First-principles data

tantalum silicide (Ta3Si) in I-4, tetragonal, (1 1 0)-oriented surface, 14.4 Å thick film by TASK → mean density of states in a window of roughly ±0.2 eV centred on E_F 0.577 states/eV per atom
PdAuBi6 intermetallic in R-3, rhombohedral by PET-OMAD-S (machine-learned potential) → single-crystal elastic constant C44 12.53 GPa, ν_H 0.421, polycrystalline P-wave velocity 2.493 km/s, transverse elastic wave velocity in the polycrystal 0.922 km/s, Debye temperature (elastic) 103.2 K
copper antimonide (Cu5Sb) in C2/m, monoclinic, (0 1 0)-oriented surface, 3.7 Å thick film by LDA → electron work function 4.45 eV
YScAg4 intermetallic in Cmmm, orthorhombic, neutral silver vacancy (next to 5 Ag, 2 Sc and 3 Y), 36 atoms/cell by PBEsol → mean density of states in a window of roughly ±0.4 eV centred on E_F 0.452 states/eV per atom
Ca6Zn5Ga intermetallic in Cmmm, orthorhombic by HSE06 → mean density of states in a window of roughly ±0.4 eV centred on E_F 0.500 states/eV per atom
zirconium cobalt silicide (ZrCo6Si6) in P6/mmm, hexagonal, (10-11)-oriented surface, 3.7 Å thick film by PBEsol → mean nearest-neighbor separation 2.281 Å, slab thickness d between the centres of the outermost atoms 2.686 Å, minimum nearest-neighbour distance 2.238 Å
BaAg intermetallic in Pnma, orthorhombic by r2SCAN → cell volume per atom 36.1 Å^3/atom [measured: volume 35.86 Å³/atom (diffraction)]
Pt4CuGa in C2/m, (100) surface, 5.5 Å film by optPBE-vdW (remark: doubtful: it includes the strain energy of another functional's geometry) → E_surf 1.69 J/m²
zirconium oxide (Zr2O) in P-31m, trigonal, neutral hydrogen interstitial defect, 27-atom simulation cell, Zr-rich chemical potentials by PBEsol → energy of formation -0.92 eV
W2Mo intermetallic in Cmcm, orthorhombic by r2SCAN → cell volume per atom 15.9 Å^3/atom
TiFe2Al5 intermetallic in I4/mmm, tetragonal, cadmium on the aluminum site (13-fold site), 1-in-20 replacement by r2SCAN → substitutional energy 1.06 eV
ordered Ta0.625Nb0.375C in P4/mmm, tetragonal, hafnium on the tantalum site (site 2 of 2), 1-in-10 replacement by PBEsol → mean density of states in a window of roughly ±0.4 eV centred on E_F 0.324 states/eV per atom
ZrCuSiAs in P4/nmm, tetragonal by LDA → mean density of states in a window of roughly ±0.4 eV centred on E_F 0.224 states/eV per atom
Mg2Zn3S4Se(0 1 0) in Imm2, orthorhombic, 7.8 Å thick film by HSE06 → electron affinity (EA) 3.23 eV
Sc2HfZr4Ti intermetallic in P4/mmm, tetragonal, neutral scandium vacancy (next to 4 Hf and 8 Zr), 32-atom cell, μ_i = μ_i(pure element) by HSE06 (remark: doubtful: it includes the strain energy of another functional's geometry) → energy of formation 2.43 eV
C4N2H12Br in P2_1/c, monoclinic by PBEsol → formation enthalpy -0.31 eV/atom